AcMnOTe2 (C2/m) / DFT-HSE06 (remark: not the ground state) / largest atomic spin magnetic moment 4.337 μ_B
Cs2KCrBr6 (Fm-3m), (110) facet, slab thickness = 11.8 Å / r2SCAN+rVV10 / largest atomic spin magnetic moment 2.949 μ_B
Fe8N, slab model of the (101) surface, ca. 8 Å thick, outermost iron exchanged for manganese / DFT-PBEsol (remark: doubtful: the result may have an error that comes from the set-up or the analysis) / largest atomic spin magnetic moment 2.804 μ_B
C-type scandium oxide, Ta substituting for Sc (Ta_Sc) (site 1 of 2), site fraction 1/16 / TM / largest atomic spin magnetic moment 0.861 μ_B
AgAuCu2F12 (C2) / DFT-HSE06 / largest atomic spin magnetic moment 1.097 μ_B
Gd2ZnO4 (C2/m) / PBEsol+SOC (remark: doubtful) / largest atomic spin magnetic moment 6.737 μ_B / max. abs. orbital moment on a single atom 0.016 μ_B
uranium oxyselenide (P4/nmm) / PBEsol+U / largest atomic spin magnetic moment 2.043 μ_B [expt.: ordered moment 2.21 μB (for U, 4.2 K)]
BaY2NiO5 (Immm), (100) surface, 7.5 Å film / DFT-PBEsol (remark: not the ground state) / largest atomic spin magnetic moment 1.495 μ_B
CaZrFe4Si4 (P4/mmm) / OFR2 (remark: doubtful) / largest atomic spin magnetic moment 0.550 μ_B
La2ZnVO6 (R-3) / AM05 / largest atomic spin magnetic moment 0.904 μ_B
KNaRu2O6 (C2/c) / optPBE-vdW (remark: not the ground state) / largest atomic spin magnetic moment 0.602 μ_B
NdScO3 (Pnma) / SCAN+rVV10 / largest atomic spin magnetic moment 2.602 μ_B [expt.: ordered moment 2.07 μB (for Nd, 0.5 K, powder neutron diffraction)]
MgCu2SiS4 (Pmn21), Re substituting for Cu, 1 in 8 / MS2 (remark: doubtful: differences from other cells or methods may come from unequal k-meshes, smearings or other settings) / largest atomic spin magnetic moment 1.011 μ_B
post-perovskite magnesium metagermanate, Ru substituting for Ge (Ru_Ge), site fraction 1/6 / AK13 (remark: doubtful: differences from other cells or methods may come from unequal k-meshes, smearings or other settings) / largest atomic spin magnetic moment 1.520 μ_B
B6P5As (Cm), neutral P vacancy (site 4 of 5), 24-atom cell / DFT-r2SCAN (remark: doubtful) / largest atomic spin magnetic moment 0.344 μ_B
potassium hexafluoroiridate(IV) (P-3m1), neutral He interstitial (He_i), simulation box of 27 atoms / DFT-r2SCAN / largest atomic spin magnetic moment 0.604 μ_B
beta-cobalt pyrophosphate, (110) facet, slab thickness = 10.0 Å / DFT-HSE06 / largest atomic spin magnetic moment 2.734 μ_B
Ba2ZrMnO6 (Fm-3m) / DFT-PBEsol (remark: not the ground state) / largest atomic spin magnetic moment 2.479 μ_B / ν_H 0.243 / longitudinal sound speed in the polycrystalline material 6.908 km s⁻¹ / aggregate shear-wave velocity V_S 4.024 km s⁻¹ / θ_D^el 566.9 K
Sc2ZnSnN4 (Pm), neutral Sn vacancy, 32-atom cell / DFT-r2SCAN / largest atomic spin magnetic moment 0.678 μ_B
MgMn2Cl6 (C2/m), sheet, 1 layer / DFT-HSE06 (remark: not the ground state) / largest atomic spin magnetic moment 4.613 μ_B
CoI2O6 (P21) / DFT-PBEsol / largest atomic spin magnetic moment 2.469 μ_B
RaMn2O3 (C2/m) / DFT-r2SCAN / largest atomic spin magnetic moment 4.133 μ_B
Ba4P2S (I41/amd), neutral Ba vacancy, 28-atom cell / DFT-r2SCAN (remark: doubtful: differences from other cells or methods may come from unequal k-meshes, smearings or other settings) / largest atomic spin magnetic moment 0.547 μ_B
CaRu2O6 (P-31m), neutral Ca-on-Ru antisite (Ca_Ru), simulation box of 27 atoms / DFT-r2SCAN (remark: doubtful: differences from other cells or methods may come from unequal k-meshes, smearings or other settings) / largest atomic spin magnetic moment 1.582 μ_B